DFT results

* NaLiTaNbO6 [R3], biaxially strained by +3% in the (11-20) plane: revPBE volume 12.6 Å³ per atom
* AgCu4NiSn2 [Amm2], biaxially strained by +1% in the (100) plane: MACE-MPA-0 (machine-learned potential) volume 15.2 Å³ per atom
* SnSi2CGe2 [Cm]: PBE volume 19.3 Å³ per atom
* Y2TaNbO8 [C2], biaxially strained by +2.25% in the (010) plane: PBE volume 12.8 Å³ per atom
* PtPdGe2 [Pmc21]: r2SCAN volume 16.3 Å³ per atom
* ordered Ge0.5Si0.5O2 [F-43m]: SevenNet-l3i5 (machine-learned potential) volume 19.1 Å³ per atom
* HfVO4 [Pmn21]: LDA (remark: doubtful) volume 11.9 Å³ per atom
* gamma-CuI [F-43m]: PBE volume 28.1 Å³ per atom [experiment: volume 27.74 Å³/atom (diffraction)]
* gold monochloride [I4/mmm]: r2SCAN+D3(BJ) volume 21.2 Å³ per atom
* CdHgSeTe [R3m], under 1 GPa: PBE volume 32.4 Å³ per atom
* ZrMoC2 [R-3m], under 9 GPa: PBE volume 11.2 Å³ per atom
* Cu2MgSiO4 [P-3m1]: PBEsol volume 10.6 Å³ per atom
* FeNi2 [Cmmm]: PBE volume 11.2 Å³ per atom
* Li2TaNbO6 [R3], +1.2% strain applied along the [0001] axis: PBEsol volume 10.5 Å³ per atom
* Ti2VMoN2 [Imm2], -1% strain applied along the [010] axis: PET-OMat-S (machine-learned potential) volume 12.1 Å³ per atom
* zinc(II) selenide [Fm-3m]: PBEsol+D3(BJ) volume 17.6 Å³ per atom [experiment: ZnSe (F-43m): volume 22.76 Å³/atom (diffraction)]
* GeSSe [P3m1]: LDA volume 20.0 Å³ per atom
* PdIn [Pm-3m], -1.5% uniaxial strain along [001]: r2SCAN volume 17.5 Å³ per atom
* Ga6SbBi5 [Pmm2], +2.4% strain applied along the [100] axis: PBEsol volume 31.4 Å³ per atom
* lithium hafnate [C2/m], biaxially strained by +3% in the (001) plane: LDA volume 10.6 Å³ per atom
* K2TaVO6 [Fm-3m]: r2SCAN volume 11.8 Å³ per atom
* HfTa3N4 [P4/mmm]: PBE volume 11.0 Å³ per atom
* ZrGeSi4N8 [R3m], biaxially strained by +1% in the (11-20) plane: PBE volume 9.9 Å³ per atom
* InGa2P3 [Imm2], under 8 GPa: PBEsol volume 19.9 Å³ per atom
* Mg2LaTe3F [P-6m2], biaxially strained by +0.8% in the (0001) plane: PET-MAD-S 1.6 (machine-learned potential) volume 25.8 Å³ per atom
* 19H-silicon carbide [P3m1]: PBE volume 10.5 Å³ per atom [experiment: volume 10.34 Å³/atom (diffraction)]
* calcium chloride [Fm-3m]: PBEsol volume 24.3 Å³ per atom [experiment: CaCl2 (Pnnm): volume 28.09 Å³/atom (diffraction)]
* ordered CdSe0.5Te0.5 [P-4m2], biaxially strained by +2% in the (001) plane: PET-MAD-S 1.6 (machine-learned potential) volume 32.3 Å³ per atom
* WC-type molybdenum mononitride: PET-OMat-S (machine-learned potential) volume 10.2 Å³ per atom [experiment: MoN (P63mc): volume 10.01 Å³/atom (diffraction)]
* TiSi2O6 [C222]: SevenNet-0+D3(BJ) (machine-learned potential) volume 15.8 Å³ per atom
* LiPtCd2 [Fm-3m]: PBE volume 17.7 Å³ per atom
* Ba2TiSnO6 [P4/mmm], +3% strain applied along the [100] axis: rigid-ion Morse (force field) volume 13.6 Å³ per atom